DFT results

Calculations on In2Ga2P3As (space group R3m) (+3% biaxial strain in the (0001) plane) with PBEsol yield a volume per atom of 24.4 Å³ per atom. Calculations on rhombohedral BiLi₇O₆ (space group #146) with PET-OMAD-S (machine-learned potential) yield a volume per atom of 9.8 Å³ per atom. In experiments on Pd (Fm-3m), the volume is 14.75 Å³/atom (diffraction). Calculations on Pd with MACE-MPA-0 (machine-learned potential) yield a volume per atom of 15.5 Å³ per atom. Calculations on trigonal Mo₂S₃Se (space group #156) (+0.5% uniaxial strain along [1-100]) with PBE+D3(BJ) yield a volume per atom of 17.9 Å³ per atom. Experiment gives Fe3Ga (Pm-3m) a volume of 12.45 Å³/atom (diffraction). With PET-OMat-S (machine-learned potential), we obtain for L12 Fe₃Ga a volume per atom of 12.2 Å³ per atom. With revPBE+D3(BJ), we obtain for trigonal Ag₂Cl (space group #164) a volume per atom of 18.3 Å³ per atom. Calculations on CoAgAl2 (space group P4/mmm) with LDA yield a volume per atom of 13.2 Å³ per atom. Calculations on Al2TaNbO8 (space group Imm2) with PBEsol yield a volume per atom of 10.3 Å³ per atom. Experiment gives unstrained CuGa2 (P4/mmm) a volume of 15.59 Å³/atom (diffraction). With PBEsol, we obtain for theta-CuGa₂ (-1.5% biaxial strain in the (001) plane) a volume per atom of 14.7 Å³ per atom. In experiments on Sn (Fd-3m), the volume is 34.19 Å³/atom (diffraction). With PBEsol, we obtain for α-Sn (space group Fd-3m) a volume per atom of 34.9 Å³ per atom. As measured, CrF3K (C2/m) has a volume of 14.55 Å³/atom (diffraction). Calculations on monoclinic CrF₃K with PET-OMat-S (machine-learned potential) yield a volume per atom of 15.5 Å³ per atom. With MACE-MPA-0 (machine-learned potential), we obtain for trigonal Cd₅MgO₆ (space group #156) a volume per atom of 16.3 Å³ per atom.